Ca$_2$Ga$_2$O$_2$Se$_3$ [P$\bar{3}$m1], at T = 600 K by r2SCAN+rVV10 → phononic part of the thermal conductivity for heat flow along the crystallographic a axis 5.3 W/m·K, b-axis lattice thermal conductivity 5.3 W/m·K, lattice thermal conductivity κ$_l$ in the c direction 0.65 W/m·K
Be2(BO3)(OH)·H2O [P1], at 300 K by r2SCAN+rVV10 → phononic part of the thermal conductivity for heat flow along the crystallographic a axis 12 W/m·K, b-axis lattice thermal conductivity 11 W/m·K, lattice thermal conductivity κ$_l$ in the c direction 5.8 W/m·K
ordered MgTe$_{0.2}$Se$_{0.8}$ [P3m1], at T = 300 K by r2SCAN+rVV10 → phononic part of the thermal conductivity for heat flow along the crystallographic a axis 12 W/m·K, b-axis lattice thermal conductivity 12 W/m·K, lattice thermal conductivity κ$_l$ in the c direction 5.4 W/m·K
NaS$_2$Y [R$\bar{3}$m], at T = 600 K by r²SCAN → lattice thermal conductivity 2.2 W/m·K, isotopically pure lattice thermal conductivity 2.2 W/m·K, κ$_{ph}$ with boundary scattering for 100 nm grains 1.9 W/m·K, lattice thermal diffusivity (D$_{lat}$) 1.2 mm²/s, ρc_v 1.79 MJ/(m³ K), anharmonic phonon line width in % of frequency (heat-capacity-weighted average) 4.3
La4MnOSe6 [P63mc], at 300 K by r²SCAN → lattice thermal conductivity 0.57 W/m·K, isotopically pure lattice thermal conductivity 0.57 W/m·K, κ$_{ph}$ with boundary scattering for 100 nm grains 0.52 W/m·K, lattice thermal diffusivity (D$_{lat}$) 0.35 mm²/s, ρc_v 1.60 MJ/(m³ K), anharmonic phonon line width in % of frequency (heat-capacity-weighted average) 4.1
HfS3 [P21/m], at 300 K by r2SCAN+rVV10 → phononic part of the thermal conductivity for heat flow along the crystallographic a axis 11 W/m·K, b-axis lattice thermal conductivity 24 W/m·K, lattice thermal conductivity κ$_l$ in the c direction 1.8 W/m·K
AlSSi [R$\bar{3}$m], at T = 300 K by r2SCAN+rVV10 → lattice thermal conductivity 29 W/m·K, isotopically pure lattice thermal conductivity 30 W/m·K, κ$_{ph}$ with boundary scattering for 100 nm grains 15 W/m·K, lattice thermal diffusivity (D$_{lat}$) 18 mm²/s, ρc_v 1.60 MJ/(m³ K), anharmonic phonon line width in % of frequency (heat-capacity-weighted average) 0.52
FeLiO$_2$ [Pna2$_1$], at T = 600 K by r2SCAN+U → lattice thermal conductivity 8.0 W/m·K, isotopically pure lattice thermal conductivity 8.0 W/m·K, κ$_{ph}$ with boundary scattering for 100 nm grains 5.7 W/m·K, lattice thermal diffusivity (D$_{lat}$) 2.3 mm²/s, ρc_v 3.45 MJ/(m³ K), anharmonic phonon line width in % of frequency (heat-capacity-weighted average) 3.5
CoAuO2 [P63/mmc], at 600 K by r2SCAN+U → lattice thermal conductivity 30 W/m·K, isotopically pure lattice thermal conductivity 30 W/m·K, κ$_{ph}$ with boundary scattering for 100 nm grains 21 W/m·K, lattice thermal diffusivity (D$_{lat}$) 8.7 mm²/s, ρc_v 3.46 MJ/(m³ K), anharmonic phonon line width in % of frequency (heat-capacity-weighted average) 1.1
Y6MoO12 [R-3], at 300 K by r²SCAN → lattice thermal conductivity 3.7 W/m·K, isotopically pure lattice thermal conductivity 3.7 W/m·K, κ$_{ph}$ with boundary scattering for 100 nm grains 2.7 W/m·K, lattice thermal diffusivity (D$_{lat}$) 1.5 mm²/s, ρc_v 2.43 MJ/(m³ K), anharmonic phonon line width in % of frequency (heat-capacity-weighted average) 2.9
double perovskite Ca$_2$LuNbO$_6$, at T = 600 K by r²SCAN → lattice thermal conductivity 1.8 W/m·K, isotopically pure lattice thermal conductivity 1.8 W/m·K, κ$_{ph}$ with boundary scattering for 100 nm grains 1.7 W/m·K, lattice thermal diffusivity (D$_{lat}$) 0.60 mm²/s, ρc_v 3.04 MJ/(m³ K), anharmonic phonon line width in % of frequency (heat-capacity-weighted average) 7.0
Sr2Ca2P2O [I4/mmm], at 600 K by r²SCAN → phononic part of the thermal conductivity for heat flow along the crystallographic a axis 2.2 W/m·K, b-axis lattice thermal conductivity 2.2 W/m·K, lattice thermal conductivity κ$_l$ in the c direction 1.8 W/m·K
ε-Ag$_2$O$_{11}$V$_4$, at T = 300 K by r²SCAN → lattice thermal conductivity 1.8 W/m·K, isotopically pure lattice thermal conductivity 1.8 W/m·K, κ$_{ph}$ with boundary scattering for 100 nm grains 1.7 W/m·K, lattice thermal diffusivity (D$_{lat}$) 0.71 mm²/s, ρc_v 2.61 MJ/(m³ K), anharmonic phonon line width in % of frequency (heat-capacity-weighted average) 6.3
Al$_2$MgS$_2$Se$_2$ [R$\bar{3}$m], at T = 300 K by r2SCAN+rVV10 → phononic part of the thermal conductivity for heat flow along the crystallographic a axis 22 W/m·K, b-axis lattice thermal conductivity 22 W/m·K, lattice thermal conductivity κ$_l$ in the c direction 2.2 W/m·K
ZnNiAlO4 [C2/c], at 600 K by r2SCAN+U → lattice thermal conductivity 11 W/m·K, isotopically pure lattice thermal conductivity 11 W/m·K, κ$_{ph}$ with boundary scattering for 100 nm grains 7.3 W/m·K, lattice thermal diffusivity (D$_{lat}$) 2.9 mm²/s, ρc_v 3.92 MJ/(m³ K), anharmonic phonon line width in % of frequency (heat-capacity-weighted average) 2.1
B$_{13}$C$_2$Li [Imma], at T = 600 K by r²SCAN → lattice thermal conductivity 10 W/m·K, isotopically pure lattice thermal conductivity 11 W/m·K, κ$_{ph}$ with boundary scattering for 100 nm grains 8.3 W/m·K, lattice thermal diffusivity (D$_{lat}$) 2.4 mm²/s, ρc_v 4.21 MJ/(m³ K), anharmonic phonon line width in % of frequency (heat-capacity-weighted average) 2.0
WMoS4 [P-3m1], at 300 K by r2SCAN+rVV10 → lattice thermal conductivity 100 W/m·K, isotopically pure lattice thermal conductivity 130 W/m·K, κ$_{ph}$ with boundary scattering for 100 nm grains 29 W/m·K, lattice thermal diffusivity (D$_{lat}$) 53 mm²/s, ρc_v 1.92 MJ/(m³ K), anharmonic phonon line width in % of frequency (heat-capacity-weighted average) 0.16
Ba2SrIn2As4 [C2/m], at 600 K by r2SCAN+rVV10 → phononic part of the thermal conductivity for heat flow along the crystallographic a axis 0.71 W/m·K, b-axis lattice thermal conductivity 1.2 W/m·K, lattice thermal conductivity κ$_l$ in the c direction 0.66 W/m·K
tetragonal scheelite BiO$_4$V [I4$_1$/a], at T = 300 K by r²SCAN → phononic part of the thermal conductivity for heat flow along the crystallographic a axis 1.8 W/m·K, b-axis lattice thermal conductivity 1.8 W/m·K, lattice thermal conductivity κ$_l$ in the c direction 1.4 W/m·K [expt.: BiO4V (C2/c): thermal conductivity 1.74 W/(m K) (polycrystal, 96% dense, 295 K, laser flash diffusivity with DSC heat capacity)]
h-MnO$_3$Y [P6$_3$cm], at T = 300 K by r2SCAN+U → lattice thermal conductivity 10 W/m·K, isotopically pure lattice thermal conductivity 10 W/m·K, κ$_{ph}$ with boundary scattering for 100 nm grains 5.5 W/m·K, lattice thermal diffusivity (D$_{lat}$) 4.0 mm²/s, ρc_v 2.60 MJ/(m³ K), anharmonic phonon line width in % of frequency (heat-capacity-weighted average) 2.5
sulvanite Cu$_3$NbSe$_4$ [P$\bar{4}$3m], at T = 300 K by r²SCAN → lattice thermal conductivity 5.6 W/m·K, isotopically pure lattice thermal conductivity 5.7 W/m·K, κ$_{ph}$ with boundary scattering for 100 nm grains 2.8 W/m·K, lattice thermal diffusivity (D$_{lat}$) 3.3 mm²/s, ρc_v 1.72 MJ/(m³ K), anharmonic phonon line width in % of frequency (heat-capacity-weighted average) 1.6
NaPRb$_2$ [P6$_3$/mmc], at T = 300 K by r2SCAN+rVV10 → phononic part of the thermal conductivity for heat flow along the crystallographic a axis 1.0 W/m·K, b-axis lattice thermal conductivity 1.0 W/m·K, lattice thermal conductivity κ$_l$ in the c direction 1.0 W/m·K
RuGa3 [P42/mnm], at 600 K by r²SCAN → lattice thermal conductivity 2.9 W/m·K, isotopically pure lattice thermal conductivity 2.9 W/m·K, κ$_{ph}$ with boundary scattering for 100 nm grains 2.2 W/m·K, lattice thermal diffusivity (D$_{lat}$) 1.2 mm²/s, ρc_v 2.32 MJ/(m³ K), anharmonic phonon line width in % of frequency (heat-capacity-weighted average) 2.6
Ca$_2$O$_7$Ta$_2$ [C2/m], at T = 300 K by r²SCAN → lattice thermal conductivity 5.0 W/m·K, isotopically pure lattice thermal conductivity 5.0 W/m·K, κ$_{ph}$ with boundary scattering for 100 nm grains 3.4 W/m·K, lattice thermal diffusivity (D$_{lat}$) 2.5 mm²/s, ρc_v 1.99 MJ/(m³ K), anharmonic phonon line width in % of frequency (heat-capacity-weighted average) 2.5
Cu2FeSiSe4 [I-42m], at 300 K by r²SCAN → phononic part of the thermal conductivity for heat flow along the crystallographic a axis 6.3 W/m·K, b-axis lattice thermal conductivity 6.3 W/m·K, lattice thermal conductivity κ$_l$ in the c direction 5.6 W/m·K
Y2CrO6 [C2/c], at 300 K by r²SCAN → phononic part of the thermal conductivity for heat flow along the crystallographic a axis 1.4 W/m·K, b-axis lattice thermal conductivity 2.0 W/m·K, lattice thermal conductivity κ$_l$ in the c direction 1.9 W/m·K
AgCoO$_4$P [P$\bar{1}$], at T = 300 K by r2SCAN+U → lattice thermal conductivity 1.1 W/m·K, isotopically pure lattice thermal conductivity 1.1 W/m·K, κ$_{ph}$ with boundary scattering for 100 nm grains 1.1 W/m·K, lattice thermal diffusivity (D$_{lat}$) 0.45 mm²/s, ρc_v 2.53 MJ/(m³ K), anharmonic phonon line width in % of frequency (heat-capacity-weighted average) 5.3
Cr$_8$Cu$_3$Se$_{16}$Zn [R3m], at T = 600 K by r²SCAN (remark: metallic, and in good metals electrons carry most of the heat; the lattice part leaves out scattering by electrons, so may be too high) → lattice thermal conductivity 4.9 W/m·K, isotopically pure lattice thermal conductivity 4.9 W/m·K, κ$_{ph}$ with boundary scattering for 100 nm grains 3.2 W/m·K, lattice thermal diffusivity (D$_{lat}$) 2.4 mm²/s, ρc_v 2.02 MJ/(m³ K), anharmonic phonon line width in % of frequency (heat-capacity-weighted average) 1.7
SrTe$_2$ [I4/mcm], at T = 300 K by r2SCAN+rVV10 → lattice thermal conductivity 2.0 W/m·K, isotopically pure lattice thermal conductivity 2.0 W/m·K, κ$_{ph}$ with boundary scattering for 100 nm grains 1.5 W/m·K, lattice thermal diffusivity (D$_{lat}$) 1.7 mm²/s, ρc_v 1.18 MJ/(m³ K), anharmonic phonon line width in % of frequency (heat-capacity-weighted average) 2.3
FeMg$_2$O$_6$Te [P1], at T = 600 K by r2SCAN+U → phononic part of the thermal conductivity for heat flow along the crystallographic a axis 4.0 W/m·K, b-axis lattice thermal conductivity 3.8 W/m·K, lattice thermal conductivity κ$_l$ in the c direction 3.8 W/m·K
Cu$_2$SSe$_3$SnZn [P1], at T = 300 K by r²SCAN → lattice thermal conductivity 6.3 W/m·K, isotopically pure lattice thermal conductivity 6.3 W/m·K, κ$_{ph}$ with boundary scattering for 100 nm grains 2.6 W/m·K, lattice thermal diffusivity (D$_{lat}$) 3.6 mm²/s, ρc_v 1.76 MJ/(m³ K), anharmonic phonon line width in % of frequency (heat-capacity-weighted average) 2.8
In$_2$O$_5$P [P$\bar{1}$], at T = 300 K by r²SCAN → phononic part of the thermal conductivity for heat flow along the crystallographic a axis 3.7 W/m·K, b-axis lattice thermal conductivity 4.5 W/m·K, lattice thermal conductivity κ$_l$ in the c direction 3.2 W/m·K